First-principles data

Al [P6/mmm] was studied in GGA-PBE, where its cell volume per atom equals 17 Å^3/atom. In the lab, Al (Fm-3m) shows a volume of 16.60 Å³/atom (diffraction).
Within GGA-PBEsol, Co3Ni4Sn4 [P3m1] is found to have a cell length a of 4.184 Å, a c of 10.20 Å, a D_calc of 9.518 g/cm³ and an average nearest-neighbor distance of 2.476 Å.
Within GGA-PBE, YLuSi2O7 [C2] (+1.6% biaxial strain in the (001) plane, other dimensions held) is found to have an average nearest-neighbor distance of 1.765 Å, a shortest O nearest-neighbour distance of 1.651 Å and a largest O–ligand distance in the first coordination shell of 1.658 Å.
ZB InAs (-3% (001) biaxial strain) was studied in SevenNet-l3i5+D3(BJ) (machine-learned potential), where its lowest zone-center optical phonon frequency (negative if imaginary) equals 207.8 cm-1.
Al4C2Si [R3m] was studied in GGA-PBE, where its enthalpy of formation equals 0.2 eV per atom.
Within GGA-PBE, MgCdZn2S4 [Pm] is found to have a cell volume per atom of 22 Å^3/atom.
Within r²SCAN, Na3CuBr4 [P-43m] (remark: without LO-TO splitting) is found to have an ω_max(Γ) of 185 cm-1.
Within GGA-PBE, CoAl [P63/mmc] (opposite spins on successive (11-20) layers) (remark: doubtful: it includes the strain energy of another functional's geometry) is found to have a ΔE vs. the FM-initialized calculation of 16.32 meV per Co atom.
rock-salt AgCl (+0.8% (111) biaxial strain) was studied in GFN1-xTB (tight binding) (remark: without LO-TO splitting), where its ω_max(Γ) equals 128 cm-1. In experiments on unstrained AgCl (Fm-3m), the highest zone-centre phonon is 105 cm⁻¹ (290 K, far-infrared reflection).
MgZn2Te3 [P3m1] was studied in HSE06@PBE, where its calculated VBM–CBM gap equals 2.2 eV.
Within GGA-PBEsol, PbSrHf2O6 [Pmm2] (remark: doubtful) is found to have a mh* (harmonic average over directions) of 1.633 m0.
Au2Se3 [Fdd2] was studied in MACE-MPA-0 (machine-learned potential), where its enthalpy of formation equals 0.0 eV per atom.
Within GGA-PBEsol, Hf4Si3Ge [P2/m] (remark: doubtful: it includes the strain energy of another functional's geometry) is found to have an enthalpy of formation of -0.5 eV per atom.
SiO2 [Pbcn] (cell parameters taken from GeO2) was studied in GGA-PBEsol, where its lowest zone-center optical phonon frequency (negative if imaginary) equals 187.4 cm-1, its direction-averaged optical dielectric constant equals 3.962 and its directionally averaged long-wavelength refractive index equals 1.991. In experiments on unstrained SiO2 (quartz, P3121), the refractive index is 1.553 (at 589.3 nm, 293 K). In experiments on unstrained SiO2 (α-quartz, P3121), the electronic permittivity is 2.4.
Within GGA-PBEsol, Ta3Si5 [P4/mmm] is found to have a N(E) within ~0.2 eV of EF of 0.775 states/eV per atom.
PbSn4SeTe4 [I4/mmm] (under biaxial strain of +2% in the (001) plane, other dimensions fixed) was studied in DFT-LDA, where its elastic strain energy equals 10.02 meV atom⁻¹ and its mean in-plane stress (negative in compression) equals 2.542 GPa.